Calculated properties

Within G0W0 with the Bethe-Salpeter equation (from r2SCAN), calcium scandate [Pnma] is found to have a theoretical optical bandgap at the G0W0/BSE level of 5.59 eV, a lowest zero-momentum exciton energy E_X (G0W0/BSE) of 5.59 eV and a theoretical exciton binding energy included in the optical gap of 0.49 eV.
monocalcium aluminate [P21/m] was studied in G0W0 with the Bethe-Salpeter equation (from r2SCAN), where its theoretical optical bandgap at the G0W0/BSE level equals 7.50 eV, its lowest zero-momentum exciton energy E_X (G0W0/BSE) equals 7.50 eV and its theoretical exciton binding energy included in the optical gap equals 0.73 eV.
potassium tetraperoxotantalate [I-42m] was studied in G0W0 with the Bethe-Salpeter equation (from r2SCAN) (remark: estimated for the indirect exciton, with the direct one at 4.46 eV), where its theoretical optical bandgap at the G0W0/BSE level equals 4.30 eV.
Ti2AlCa3Si3O14F [P-1] was studied in G0W0 with the Bethe-Salpeter equation (from r2SCAN), where its theoretical optical bandgap at the G0W0/BSE level equals 4.34 eV and its theoretical exciton binding energy included in the optical gap equals 1.28 eV.
Within G0W0 with the Bethe-Salpeter equation (from r2SCAN), lithium trititanate [P21/m] is found to have a theoretical optical bandgap at the G0W0/BSE level of 4.35 eV, a lowest zero-momentum exciton energy E_X (G0W0/BSE) of 4.42 eV and a theoretical exciton binding energy included in the optical gap of 0.84 eV.
When Na2MoO4 (Fd-3m) is measured, the optical gap is 4.57 eV (absorption edge from [F(R)hv]^2 plot, UV-Vis diffuse reflectance). alpha-sodium molybdate was studied in G0W0 with the Bethe-Salpeter equation (from r2SCAN), where its theoretical optical bandgap at the G0W0/BSE level equals 4.62 eV, its lowest zero-momentum exciton energy E_X (G0W0/BSE) equals 4.65 eV and its theoretical exciton binding energy included in the optical gap equals 2.86 eV.
Mo2Ba3O9 [R-3c] was studied in G0W0 with the Bethe-Salpeter equation (from r2SCAN), where its theoretical optical bandgap at the G0W0/BSE level equals 3.50 eV, its lowest zero-momentum exciton energy E_X (G0W0/BSE) equals 3.55 eV and its theoretical exciton binding energy included in the optical gap equals 1.28 eV.
Zn3Se2S [Cc] was studied in G0W0 with the Wannier-Mott model (from r2SCAN) (remark: with the binding by the Wannier-Mott model), where its theoretical optical bandgap at the G0W0/BSE level equals 2.81 eV and its lowest zero-momentum exciton energy E_X (G0W0/BSE) equals 2.81 eV.
Sc2Ba3O6 [I4/mmm] was studied in G0W0 with the Bethe-Salpeter equation (from r2SCAN), where its theoretical optical bandgap at the G0W0/BSE level equals 3.25 eV, its lowest zero-momentum exciton energy E_X (G0W0/BSE) equals 3.25 eV and its theoretical exciton binding energy included in the optical gap equals 0.55 eV.
Within G0W0 with the Bethe-Salpeter equation (from r2SCAN), Ag16TiSi7S24 [P1] is found to have a theoretical optical bandgap at the G0W0/BSE level of 2.05 eV and a theoretical exciton binding energy included in the optical gap of 0.45 eV.
Within G0W0 with the Bethe-Salpeter equation (from r2SCAN), magnesium orthotellurate [R3] (remark: estimated for the indirect exciton, with the direct one at 5.41 eV) is found to have a theoretical optical bandgap at the G0W0/BSE level of 5.28 eV.
Within G0W0 with the Bethe-Salpeter equation (from r2SCAN), Ca2Hf3O8 [C2/m] (remark: estimated for the indirect exciton, with the direct one at 5.92 eV) is found to have a theoretical optical bandgap at the G0W0/BSE level of 5.77 eV.
Within G0W0 with the Bethe-Salpeter equation (from r2SCAN), TaAlSrO5 [C2/c] (remark: estimated for the indirect exciton, with the direct one at 5.26 eV) is found to have a theoretical optical bandgap at the G0W0/BSE level of 5.12 eV.
As measured, CsSc(SeO3)2 (Pnma) has an optical gap of 5.2 eV (298 K, UV-vis diffuse reflectance). CsSc(SeO3)2 [Pnma] was studied in G0W0 with the Bethe-Salpeter equation (from r2SCAN), where its theoretical optical bandgap at the G0W0/BSE level equals 5.85 eV, its lowest zero-momentum exciton energy E_X (G0W0/BSE) equals 5.88 eV and its theoretical exciton binding energy included in the optical gap equals 1.28 eV.
arcanite (potassium sulfate) was studied in G0W0 with the Bethe-Salpeter equation (from r2SCAN), where its theoretical optical bandgap at the G0W0/BSE level equals 7.75 eV, its lowest zero-momentum exciton energy E_X (G0W0/BSE) equals 7.75 eV and its theoretical exciton binding energy included in the optical gap equals 1.30 eV.
In the lab, Sn2TiO4 (P42/mbc) shows a band gap of 1.5 eV (powder, surface photovoltage spectroscopy). Sn2TiO4 [P42/mbc] was studied in G0W0 with the Wannier-Mott model (from r2SCAN) (remark: with the binding by the Wannier-Mott model), where its theoretical optical bandgap at the G0W0/BSE level equals 2.28 eV and its lowest zero-momentum exciton energy E_X (G0W0/BSE) equals 2.31 eV.